With r²SCAN, we obtain for K2Na2SeTe [P4mm] a conduction-band effective mass of 0.26 m₀.
With r²SCAN, we obtain for Rb2CdCl2Br2 [I4/mmm] (remark: without LO-TO splitting) an ω_max(Γ) of 241 cm⁻¹.
With DD-PBE0, we obtain for CuScS2 [I-42d] (applied [001]–[110] shear of +3.38%) a computed energy band gap of 2.0 eV. In the lab, unstrained CuScS2 (P3m1) shows a band gap of 1.8 eV (optical absorption).
With r²SCAN, we obtain for TaMo3 [Immm] (applied [010]–[001] shear of +3%) a computed energy band gap of 0.0 eV.
Calculations on Cs2KYCl6 [Fm-3m] with optB88-vdW yield a heat of formation of -2.5 eV per atom.
Calculations on HfRhPdCu [Pmmm] with r²SCAN yield a density of 12.62 g/cm^3, a mean nearest-neighbour (NN) spacing of 2.680 Å, a lattice constant a of 3.650 Å, a cell length b of 3.925 Å, a cell parameter along the c axis of 4.147 Å and a mean distance between the hafnium site and the 12 closest atoms of 2.766 Å.
Calculations on YAu2Ge2 [I4/mmm] with optB88-vdW (remark: without LO-TO splitting) yield an ω_max(Γ) of 266 cm⁻¹.
Calculations on Ga2Al2N3As [P3m1] ((0001) in-plane biaxial strain of +3%) with PET-MAD-S 1.6 (machine-learned potential) (remark: without LO-TO splitting) yield an ω_max(Γ) of 720 cm⁻¹.
Calculations on BaHgO2 [P6_3/mmc] with HSE yield a computed energy band gap of 4.0 eV.
With HSEsol+SOC, we obtain for MoAs [P-6m2] (-3% uniaxial strain along [0001]) a computed energy band gap of 0.0 eV.
Calculations on Ba2LaTaO6 [R-3] (uniaxial strain ∥ [1-100]: +2.4%) with MACE-MPA-0 (machine-learned potential) (remark: without LO-TO splitting) yield an ω_max(Γ) of 731 cm⁻¹.
Calculations on CdHgZnTe3 [Cm] with GGA-PBEsol yield a frequency of the lowest Γ-point optical mode (negative values denote imaginary frequencies) of 28.00 cm⁻¹, an orientation-averaged phonon thermal conductivity at room temperature of 2.097 W m-1 K-1 and an average κ_L at room temperature (isotopically pure) of 2.110 W m-1 K-1.
Calculations on YScC [P2/m] with HSE yield a bulk modulus B_0 of 77 GPa.
With GLLB-SC, we obtain for Cd2HgZnS4 [P3m1] a conduction-band effective mass of 0.14 m₀.
With r²SCAN, we obtain for CsLiTiF6 [P312] a lattice constant a of 5.251 Å, a cell parameter along the c axis of 6.487 Å, a density of 3.234 g/cm^3 and a mean nearest-neighbour (NN) spacing of 2.015 Å.
With GGA-PBEsol, we obtain for HfZr2TiO8 [Pm] (external pressure of 1.5 GPa) a lattice constant a of 6.323 Å, a cell length b of 3.935 Å, a cell parameter along the c axis of 9.406 Å, a density of 3.809 g/cm^3, a mean nearest-neighbour (NN) spacing of 1.924 Å and a minimum distance from Hf to its nearest neighbors of 1.938 Å.
Calculations on MgCoSb [F-43m] with r²SCAN yield a near-Fermi-level density of states (DOS, window half-width ≈ 0.4 eV) of 0.872 states/eV per atom.
Calculations on Ba3GeSn2O9 [P-3m1] with SevenNet-0 (machine-learned potential) yield a bulk modulus B_0 of 135 GPa.
Calculations on MoCo [P4/mmm] with GGA-PBEsol yield a cell volume per atom of 12 Å³ per atom.
Calculations on Hf2N [P-3m1] with PET-OMat-S (machine-learned potential) (remark: without LO-TO splitting) yield an ω_max(Γ) of 482 cm⁻¹.
Calculations on Mg2Pb4S5Se [Pmm2] with vdW-DF yield a cell volume per atom of 26 Å³ per atom.
Calculations on SrCd3O4 [Pm-3m] (keeping the Cd3HgO4 lattice) with PET-MAD-S 1.6 (machine-learned potential) yield a frequency of the lowest Γ-point optical mode (negative values denote imaginary frequencies) of 98.60 cm⁻¹.
With DFT-LDA, we obtain for C7Ge4Si [P3m1] a near-Fermi-level density of states (DOS, window half-width ≈ 0.4 eV) of 0.113 states/eV per atom.
With PBEsol+SOC, we obtain for GdAgTe2 [P-42_1m] a net magnetization of 0.0 μ_B/atom.
With r²SCAN, we obtain for Zn5Se3STe [Cm] ((001) in-plane biaxial strain of -1%) a frequency of the lowest Γ-point optical mode (negative values denote imaginary frequencies) of 48.76 cm⁻¹, a mean electronic dielectric constant ε_∞ of 6.548 and an orientationally averaged refractive index in the long-wavelength limit of 2.559.
Calculations on ordered PdGe0.5Si0.5 [P4mm] with WC yield a heat of formation of -0.5 eV per atom.
With GGA-PBEsol, we obtain for beta-SrSi2 a ρ(300 K) of 29 uOhm cm.
With GGA-PBEsol, we obtain for Sc2Ru2Al [Immm] a near-Fermi-level density of states (DOS, window half-width ≈ 0.2 eV) of 0.690 states/eV per atom, a Voigt–Reuss–Hill shear modulus of 36.76 GPa, a Young's modulus (Voigt–Reuss–Hill average) of 101.0 GPa, a Poisson's ratio from the Hill-averaged bulk and shear moduli of 0.374, a longitudinal wave velocity of the polycrystalline aggregate of 5.452 km/s and a transverse sound velocity v_t of the polycrystalline aggregate of 2.443 km/s.
With r²SCAN, we obtain for LaYSb [P4/nmm] a cell volume per atom of 31 Å³ per atom.
With HSE, we obtain for MgZnZrTiN4 [P2/m] a max. Γ phonon freq. (computed cell) of 704.3 cm⁻¹.
Calculations on L21 MnPd2In ((001) in-plane biaxial strain of +0.75%) with LAK yield a near-Fermi-level density of states (DOS, window half-width ≈ 0.2 eV) of 0.397 states/eV per atom, an average band velocity magnitude at E_F of 8.748 10⁵ m/s, a spin polarization around the Fermi energy of -17.14 % and a max. atomic spin moment m_s of 4.193 μ_B. Measurements on unstrained MnPd2In (cubic, Fm-3m) find an ordered moment of 4.3 μB (for Mn, 4.2 K).
With r²SCAN, we obtain for Al3NAs2 [I-4m2] (-0.75% uniaxial strain along [110]) a lattice constant a of 3.716 Å, a cell parameter along the c axis of 15.35 Å, a density of 3.835 g/cm^3, a mean nearest-neighbour (NN) spacing of 2.211 Å, a minimum distance from Al to its nearest neighbors of 2.037 Å and a maximum distance from Al to its first-shell neighbors of 2.386 Å.